Computed values

Compound  Symmetry  Functional  Result  experimental value
KBaNbMoO₆  Fddd  r2SCAN meta-GGA  max. atomic moment 0.76 μ_B; magnetic polarization J 0.00 T; unsigned degree of spin polarisation at EF 0.00 %; E(lowest non-FM order) − E(FM) -44 meV per magnetic atom  -
wakefieldite (yttrium orthovanadate)  -  r2SCAN+rVV10  bulk modulus B0 144 GPa  bulk modulus 130 GPa (powder, high-pressure X-ray diffraction in nitrogen)